Computed values

According to DFT (PBE), the (010) surface of TlGaAlP3 in Imm2 (4.0 Å film) has a calculated band gap of 1.4 eV. At the DFT (PBE) level, W_Bi in Li₂NbBiO₆ in R3, No. 146 (sublattice concentration 1/4) shows a calculated gap between filled and empty levels of 0.000 eV. At the HSEsol level, ScTaO₄ in C2/m, No. 12 shows a calculated band gap of 5.1 eV. According to HSE06@PBE, a nanosheet of ordered Cd₀.₅Zn₀.₅Cl₂ in C2/m, No. 12 (1L nanosheet) has a calculated band gap of 5.4 eV. At the SevenNet-l3i5 (machine-learned potential) level, ordered Mg₀.₂₅Zn₀.₇₅F₂ in Immm, No. 71 shows a volume of 12 Å³/atom. At the r2SCAN meta-GGA level, FeCo₅ in Cm, No. 8 shows a calculated band gap of 0.0 eV. According to r2SCAN meta-GGA, LiPt₂ in Fd-3m, No. 227 has a lattice constant a of 7.380 Å. In the lab, it shows a = 7.6 Å (diffraction). At the AM05 level, the (100) surface of HfO2 in Pca21 (7.8 Å film) shows an electron affinity of 2.9 eV. Experimentally, HfO2 (phase not stated) has an electron affinity of 2.5 eV. According to DFT (PBE), the (010) PdAg₂ZnAl₄ surface in Amm2, No. 38 (7.4 Å thick) has a work function of 4.1 eV. At the vdW-DF-cx level, Sb_Sn (site 1 of 2) in ordered Sn₀.₂Ge₀.₈ in Cm, No. 8 (sublattice concentration 1/6) (remark: doubtful: it includes the strain energy of another functional's geometry) shows a substitution energy of 0.5 eV. According to rSCAN, the (100) NbAs₂ surface in C2/m, No. 12 (12.3 Å thick) (remark: doubtful: it includes the strain energy of another functional's geometry) has a surface energy of 1.5 J/m2. At the DFT (PBE) level, YLuO3 in P3m1 shows a lattice constant a of 3.637 Å and a lattice constant c of 17.59 Å. According to PBE+D3(BJ), a nanosheet of Pt₂S₂SeTe in P3m1, No. 156 (number of layers: 2) has a mean distance to the nearest neighbour of 2.496 Å, a height between the outermost atoms of 17.25 Å and a mean spacing of the layers of 9.636 Å. At the DFT (PBEsol) level, C_N (next to 3 V) in Al₃V₃N₈ in P-6, No. 174 (doped with 6.25% carbon) (remark: doubtful: the average over energy may be far from the value at the Fermi level itself, and can even change the other way) shows a density of states within about 0.4 eV of the Fermi level of 0.114 states/eV per atom. At the LDA (VWN) level, a nanosheet of r-BN in R3m, No. 160 (1L nanosheet) shows an electron effective mass of 0.93 m_e. At the DFT (PBEsol) level, RbKSn2O3 in R-3m (remark: doubtful: the cell and its end members may not have kept one structure) shows an energy of mixing from K2Sn2O3 and Rb2Sn2O3 in the R-3m structure of 3.662 meV/atom.